First-principles data

PBE+D3(BJ) predicts that ordered In0.5Ga0.5S (space group #156) has a formation energy of -0.62 eV per atom. WC predicts that defect chalcopyrite cadmium thiogallate has an electron effective mass of 0.21 mₑ. In the lab, CdGa2S4 (I-4) shows an electron mass of 0.19 m_e (single crystal, in the basal plane, 10 K, analysis of measured exciton spectra). DFT-PBE gives TiGe (space group #129) an average volume per atom of 16.6 Å³ per atom. SCAN predicts that Ta4VC5 (space group #12) (remark: doubtful: it includes the strain energy of another functional's geometry) has a formation energy of -0.60 eV per atom. PBE+D4 gives a sheet of Al4TeSe2S (remark: doubtful) an electron affinity of 3.78 eV. DFT-PBEsol predicts that Mg2GeSiN4 (space group #4) has a calculated density of 3.808 g/cm^3, an average nearest-neighbor distance ⟨dNN⟩ of 1.853 angstrom, an a-axis lattice constant of 5.390 angstrom, a unit-cell parameter b of 5.074 angstrom, a c lattice constant of 6.550 angstrom and a lattice parameter β (conventional cell) of 90.14 deg. PET-OMat-S (machine-learned potential) gives Ga2NAs (space group #115) a shear modulus (VRH average) of 56.25 GPa, an E_VRH of 139.4 GPa, an elastic stiffness coefficient c11 of 198.3 GPa, an elastic stiffness coefficient c12 of 22.23 GPa, an elastic stiffness coefficient c13 of 54.05 GPa and an elastic stiffness coefficient c33 of 144.4 GPa. DFT-r2SCAN predicts that V2WCN2 (space group #38) (+4.5% (001) biaxial strain) (remark: doubtful) has a D(E) averaged from about 0.2 eV below to about 0.2 eV above EF of 0.090 states/eV per atom.